Nb₂CN (R3̄m), (0001) in-plane biaxial strain of -1.5% by GGA-PBEsol → volume 10.6 Å³ per atom
SnF₂Br₂ (Cmmm) by rVV10 → volume 28.2 Å³ per atom
rhombohedral KNbO₃ (R3m), under uniaxial strain of +2% in the [112̄0] direction by GGA-PBEsol → volume 13.0 Å³ per atom [lab value: unstrained KNbO3 (P4mm): volume = 12.98 Å³/atom (diffraction)]
In₃Al₃N₂Sb₄ (P3m1) by MACE-MPA-0 (machine-learned potential) → volume 25.6 Å³ per atom